TiV4B4P3 (P-6m2, No. 187) / r²SCAN+rVV10 / formation energy from the elements: -0.95 eV atom⁻¹
L12 ScAl3 / r2SCAN / formation energy from the elements: -0.48 eV atom⁻¹ [expt.: formation enthalpy = -174 kJ/mol (L12 ordered cubic, 300 K)]
AcGeTe4 (Pmn21) / r²SCAN+D4 / formation energy from the elements: -0.83 eV atom⁻¹
MgPt (P213) / r2SCAN / formation energy from the elements: -0.76 eV atom⁻¹ [expt.: formation enthalpy = -157 kJ/mol, or -0.816 eV per atom (give or take 0.022, at 298 K, by solution calorimetry)]
2H-YCuO2 (P6_3/mmc, No. 194) / r2SCAN / formation energy from the elements: -2.59 eV atom⁻¹
Tl5Se3 (R-3m, No. 166) / r2SCAN / formation energy from the elements: -0.42 eV atom⁻¹
Tc13ZnSi21P (P-1) / r2SCAN / formation energy from the elements: -0.53 eV atom⁻¹
Li2Zr2NbN4 (R-3m, No. 166) / r2SCAN / formation energy from the elements: -1.41 eV atom⁻¹
Cs2TlAsTe (C2/m) / r2SCAN / formation energy from the elements: -0.68 eV atom⁻¹
TcRu2Si2 (I4mm, No. 107) / r2SCAN / formation energy from the elements: -0.48 eV atom⁻¹
Rb4PbBr6 (R-3c, No. 167) / r²SCAN+rVV10 / formation energy from the elements: -1.75 eV atom⁻¹
ScZrAl (P6_3/mmc, No. 194) / r2SCAN / formation energy from the elements: -0.36 eV atom⁻¹
CsLuCdSe3 (Cmcm) / r²SCAN+rVV10 / formation energy from the elements: -1.56 eV atom⁻¹
YS2F (Cmmm, No. 65) / r²SCAN+rVV10 / formation energy from the elements: -2.13 eV atom⁻¹
Hf2TiSb (I-4) / r2SCAN / formation energy from the elements: -0.43 eV atom⁻¹
CsTeO2F (Cm, No. 8) / r2SCAN / formation energy from the elements: -1.75 eV atom⁻¹
NiSi3 (R3m, No. 160) / PBEsol / formation energy from the elements: -0.23 eV atom⁻¹
KAlSi (P4/nmm, No. 129) / r2SCAN / formation energy from the elements: -0.15 eV atom⁻¹
Ac2HgCdGa6 (P-4m2, No. 115) / PBEsol / formation energy from the elements: -0.49 eV atom⁻¹
LiAlC (R-3m) / r2SCAN / formation energy from the elements: -0.23 eV atom⁻¹
AgWO3(OH)·H2O (P2_1, No. 4) / r²SCAN+rVV10 / formation energy from the elements: -1.43 eV atom⁻¹
Th2OsC2 (I4/mmm, No. 139) / vdW-DF3-opt2 / formation energy from the elements: -0.30 eV atom⁻¹
WReB (Ima2, No. 46) / r2SCAN / formation energy from the elements: -0.27 eV atom⁻¹
Ca(SCN)2 (P4_2/nmc, No. 137) / r²SCAN+rVV10 / formation energy from the elements: -0.45 eV atom⁻¹
Tl2MgSiSe4 (I-42m, No. 121) / r²SCAN+rVV10 / formation energy from the elements: -0.78 eV atom⁻¹
ordered CsBr0.5Cl2.5 (R-3m, No. 166) / r²SCAN+rVV10 / formation energy from the elements: -1.34 eV atom⁻¹
La2DyAl (P4/mmm, No. 123) / r2SCAN / formation energy from the elements: -0.20 eV atom⁻¹
ZrSn2O6 (P42/mnm) / r2SCAN / formation energy from the elements: -2.45 eV atom⁻¹
Rb2TlPb3F9 (P31m) / r2SCAN / formation energy from the elements: -2.54 eV atom⁻¹
D022 TaPd3 (I4/mmm) / r2SCAN / formation energy from the elements: -0.48 eV atom⁻¹ [expt.: formation enthalpy = -144.4 kJ/mol (direct synthesis calorimetry at 1473 K)]
LiTaN2 (I4_1/amd, No. 141) / r²SCAN+rVV10 / formation energy from the elements: -1.32 eV atom⁻¹
Cs2Nb3ReO12 (Cm, No. 8), spin-paired calculation / r2SCAN / formation energy from the elements: -2.58 eV atom⁻¹